First-principles data

| crystal | symmetry | case | method | result | lab value |
|---|---|---|---|---|---|
| Sb4SSe2Te3 | Cm | - | PBE+D3(BJ) | a-axis lattice constant 19.39 Å; unit cell dimension b 4.122 Å; cell length c 7.142 Å; calculated density 6.215 g/cm³; mean nearest-neighbour (NN) spacing 2.901 Å; conventional unit cell angle β 97.21 degrees | - |
| ordered Cd$_{0.5}$Hg$_{0.5}$Te | No. 160 | Li dopant on a Hg site, site fraction 1/7 | r²SCAN | a-axis lattice constant 4.617 Å; cell length c 22.68 Å; doped-site bond distance d$_{avg}$, averaged over the 4 nearest neighbours 2.741 Å; volume change per atom -1.457 % | - |
| Hf3ZrC4 | Pmmm | - | r²SCAN | a-axis lattice constant 3.294 Å; unit cell dimension b 4.658 Å; cell length c 6.588 Å | - |
| InN | F-43m | - | r²SCAN | a-axis lattice constant 5.004 Å | a = 4.98 Å (cubic, 300 K) |
| InGa$_2$N$_3$ | No. 119 | C dopant on a N site (next to 4 Ga), 6.67% C-doped, at a (001) biaxial strain of +2% (ordered structure's axes) | GGA-PBEsol | a-axis lattice constant 3.348 Å; cell length c 13.79 Å; doped-site bond distance d$_{avg}$, averaged over the 4 nearest neighbours 1.992 Å; volume change per atom 0.310 % | - |
| NbWS$_4$ | No. 160 | Sb dopant on a Nb site, site fraction 1/4 | PBE+D3(BJ) | a-axis lattice constant 3.267 Å; cell length c 35.76 Å; doped-site bond distance d$_{avg}$, averaged over the 6 nearest neighbours 2.591 Å; volume change per atom 3.414 % | - |
| Al$_{13}$Os$_4$ | No. 2 | - | GGA-PBE | a-axis lattice constant 4.241 Å; unit cell dimension b 7.815 Å; cell length c 9.108 Å | - |
| ordered GeS$_{0.5}$Se$_{0.5}$ | - | atomically thin sheet | GGA-PBEsol | a-axis lattice constant 3.848 Å; unit cell dimension b 4.038 Å; thickness excluding van der Waals radii 2.483 Å | - |
| Ba$_2$ZrTiO$_6$ | No. 25 | - | GGA-PBE | a-axis lattice constant 4.148 Å; unit cell dimension b 8.197 Å; cell length c 4.229 Å; calculated density 5.888 g/cm³; mean nearest-neighbour (NN) spacing 2.158 Å; average distance from Ba to its 12 nearest neighbors 2.942 Å | - |
| CuPt-ordered In$_{0.5}$Ga$_{0.5}$Sb | - | Sn dopant on a Sb site (next to 3 Ga and 1 In), site fraction 1/14 | LDA | a-axis lattice constant 4.405 Å; cell length c 21.86 Å; doped-site bond distance d$_{avg}$, averaged over the 4 nearest neighbours 2.653 Å; volume change per atom -0.423 % | - |
| arsenic telluride | No. 12 | O dopant on an As site (6-fold site), doped with 25% oxygen | PBE+D3(BJ) | a-axis lattice constant 12.73 Å; unit cell dimension b 4.144 Å; cell length c 9.738 Å; doped-site bond distance d$_{avg}$, averaged over the 6 nearest neighbours 2.792 Å; volume change per atom -7.566 % | - |
| NaLuO$_2$ | No. 141 | - | GGA-PBE | a-axis lattice constant 4.532 Å; cell length c 10.05 Å | - |
| Li$_2$AgSn | No. 225 | - | LDA | a-axis lattice constant 6.306 Å; calculated density 6.369 g/cm³; mean nearest-neighbour (NN) spacing 2.731 Å; minimum atomic pair distance r$_{min}$ 2.731 Å | a = 6.565 Å (diffraction) |
| Hf$_4$ZrC$_2$N$_3$ | No. 44 | - | GGA-PBE | a-axis lattice constant 3.255 Å; unit cell dimension b 4.593 Å; cell length c 16.26 Å; calculated density 11.90 g/cm³; mean nearest-neighbour (NN) spacing 2.275 Å; minimum atomic pair distance r$_{min}$ 2.259 Å | - |
| monoclinic copper(II) fluoride | No. 14 | - | GGA-PBEsol | a-axis lattice constant 3.158 Å; unit cell dimension b 4.625 Å; cell length c 5.409 Å; calculated density 5.009 g/cm³; mean nearest-neighbour (NN) spacing 1.920 Å; conventional unit cell angle β 121.6 degrees | a = 3.302, b = 4.56, c = 5.352 Å (295 K, powder X-ray diffraction, on the paper's own axes), density = 4.85 g/cm³ |
| RbNaTiF$_6$ | No. 216 | - | GGA-PBE | a-axis lattice constant 8.505 Å; calculated density 2.918 g/cm³; mean nearest-neighbour (NN) spacing 2.068 Å; minimum atomic pair distance r$_{min}$ 1.891 Å | - |
| Zr5Bi3As | P63/mcm | - | GGA-PBE | a-axis lattice constant 8.809 Å; cell length c 6.085 Å | - |
| akimotoite (magnesium metasilicate) | No. 148 | Al dopant on a Mg site, site fraction 1/8 | GGA-PBEsol | a-axis lattice constant 4.776 Å; cell length c 13.58 Å; doped-site bond distance d$_{avg}$, averaged over the 6 nearest neighbours 2.022 Å; volume change per atom 1.220 % | - |
| Sc$_2$In$_2$AlN$_5$ | No. 160 | - | GGA-PBEsol | a-axis lattice constant 3.173 Å; cell length c 38.40 Å; calculated density 6.199 g/cm³; mean nearest-neighbour (NN) spacing 2.207 Å; average distance from Al to its 6 nearest neighbors 2.141 Å | - |
| ordered Ga$_{0.75}$Al$_{0.25}$As | No. 156 | - | GGA-PBEsol | a-axis lattice constant 4.011 Å; cell length c 13.20 Å; calculated density 4.836 g/cm³; mean nearest-neighbour (NN) spacing 2.460 Å; minimum atomic pair distance r$_{min}$ 2.456 Å | - |
| Si3C | P-4m2 | As substituting for Si (next to 2 C), under +1.2% of biaxial strain in the (001) plane, 1 in 24 | GGA-PBEsol | a-axis lattice constant 3.454 Å; cell length c 4.966 Å; doped-site bond distance d$_{avg}$, averaged over the 2 nearest neighbours 2.108 Å; volume change per atom 0.098 % | - |
| InGaO3 | R3c | - | GGA-PBEsol | a-axis lattice constant 5.261 Å; cell length c 13.80 Å; calculated density 7.003 g/cm³; mean nearest-neighbour (NN) spacing 1.978 Å; average distance from Ga to its 6 nearest neighbors 2.023 Å | - |
| LuAl$_3$ | No. 194 | Zn dopant on an Al site, site fraction 1/18 | r²SCAN | a-axis lattice constant 6.079 Å; cell length c 4.585 Å; doped-site bond distance d$_{avg}$, averaged over the 12 nearest neighbours 2.942 Å; volume change per atom -0.322 % | - |
| NaSnSb | No. 186 | Te dopant on a Sb site, site fraction 1/8 | r²SCAN | a-axis lattice constant 4.343 Å; cell length c 11.77 Å; doped-site bond distance d$_{avg}$, averaged over the 7 nearest neighbours 3.231 Å; volume change per atom 0.680 % | - |